## NaBBr4 (I-42m)
r2SCAN meta-GGA results
formation energy per atom: -0.97 eV atom⁻¹

## monoclinic InB5O10H2 (C2)
r2SCAN meta-GGA results
crystallographic density D_x: 3.83 g/cm^3
decomposition energy ΔE_d (compound minus competing phases): -9 meV/atom
cohesive energy per atom: 5.93 eV atom⁻¹

## tetragonal Ti2Si (titanium silicide) (I4/mcm)
r2SCAN meta-GGA results
ħω_p (r²SCAN): 3.14 eV
electrical resistivity of a square nanowire 8 nm wide at 300 K (r2SCAN): 27.4 μΩ·cm
phonon-limited resistivity at 77 K from the Ziman formula (r2SCAN): 2.42 μΩ·cm
temperature coefficient of the phonon-limited resistivity at 300 K in r2SCAN: 0.40 % per K
Drude mean free time of electrons at 300 K from the r2SCAN functional: 18.8 fs
ρ_max/ρ_min over crystal directions in r2SCAN: 1.94

## tetragonal SnBaTeS (P4mm)
r²SCAN+rVV10 results
cell volume per atom: 34.5 Å³/atom

## Sr4O3(O2) (R-3m)
r2SCAN meta-GGA results
crystallographic density D_x: 4.59 g/cm^3
cohesive energy per atom: 4.89 eV atom⁻¹

## orthorhombic Li3AlAs2 (lithium aluminum arsenide) (Ibam)
an independent-particle absorption spectrum (r²SCAN, shifted to HSE06's gap) results
ion-clamped dielectric constant within the independent-particle approximation (IPA): 8.06
Δn(ω→0) in the IPA: 0.164
static refractive index in the independent-particle approximation: 2.84
polarization-dependent absorption edge shift: 0.14 eV
computed absorption onset relative to the band gap: 0.76 eV

## RaCaRh2H6 (Fm-3m)
r2SCAN meta-GGA results
r2SCAN electron-phonon resistivity at 300 K in the lowest-resistivity direction: 20.01 μΩ·cm
ρ_max/ρ_min over crystal directions in r2SCAN: 1
phonon-limited resistivity at 77 K from the Ziman formula (r2SCAN): 0.73 μΩ·cm
temperature coefficient of resistivity (TCR) due to electron-phonon scattering at 300 K: 0.565 % per K
Drude mean free time of electrons at 300 K from the r2SCAN functional: 7.7 fs
ħω_p (r²SCAN): 5.63 eV

## trigonal HgPb2P2 (mercury lead phosphide) (P-3m1)
r2SCAN meta-GGA results
cell volume per atom: 31.6 Å³/atom

## HgGaAlSe4 (I-4)
r²SCAN+rVV10 results
net magnetic moment μ: 0.00 Bohr magnetons per atom

## monoclinic CsAuO2H2 (C2)
r2SCAN meta-GGA results
formation energy per atom: -1.01 eV atom⁻¹

## monoclinic TaCsB2O6 (Cm)
PBE0 results
cell volume per atom: 14.7 Å³/atom
expt.: TaCsB2O6 (Pmn21): volume = 14.41 Å³/atom (diffraction)

## rhombohedral AlSiCN (R3m)
r²SCAN+D4 results
cell volume per atom: 10.3 Å³/atom

## tetragonal ZnZrTe (zinc zirconium telluride) (P4/nmm)
r²SCAN+rVV10 results
remark: the magnetic order is undecided
largest local moment: 0.17 μ_B
volume magnetization μ_0M: 0.07 T
modulus of the electron spin polarization P(E_F): 13 %
ferromagnetic stabilization energy relative to the lowest competing magnetic order: 2 meV per magnetic atom

## tetragonal In2BaPo4 (I-4)
HSE06 hybrid DFT results
computed band gap E_g: 0.83 eV

## cubic perovskite MgRbH3
r2SCAN meta-GGA results
crystallographic density D_x: 2.72 g/cm^3
decomposition energy ΔE_d (compound minus competing phases): 8 meV/atom
cohesive energy per atom: 2.22 eV atom⁻¹

## BaRh2 (Fd-3m), wavelength: 633, thickness: 10
GGA-PBEsol results
volume-normalized absorption cross-section of a small spherical particle in water, averaged over λ = 700–1350 nm: 5.2 μm² per μm³
imaginary part of the interband dielectric function averaged over 800–2500 nm: 46.2

## monoclinic CsUVO6 (cesium uranium vanadium oxide) (P21/c)
r²SCAN+rVV10 results
computed lowest direct bandgap: 2.40 eV

## monoclinic ZnBr3Cl (P21/m)
DD-RSH-CAM with spin-orbit coupling results
computed DD-RSH-CAM direct–fundamental gap difference E_g,dir − E_g: 0.05 eV

## rhombohedral YCF2 (R-3m)
HSE06 hybrid DFT results
computed band gap E_g: 5.48 eV

## chalcopyrite AgGaSe2 (I-42d)
r2SCAN meta-GGA results
net magnetic moment μ: 0.00 Bohr magnetons per atom

## hexagonal intermetallic LiCaHg (P-6m2)
r2SCAN meta-GGA results
net magnetic moment μ: 0.00 Bohr magnetons per atom

## monoclinic Er2Si2O7 (C2/m)
r2SCAN meta-GGA results
cell volume per atom: 12.7 Å³/atom
expt.: Er2Si2O7 (P21/c): volume = 12.69 Å³/atom (diffraction)

## tetragonal ThGeS (I4/mmm)
r2SCAN meta-GGA results
decomposition energy ΔE_d (compound minus competing phases): -99 meV/atom
DOS at the Fermi level: 0.21 per eV per atom

## monoclinic AlSb2S4Cl (C2/m)
r²SCAN, of the electrons alone, at long wavelengths results
birefringence: 0.439
index of refraction: 2.850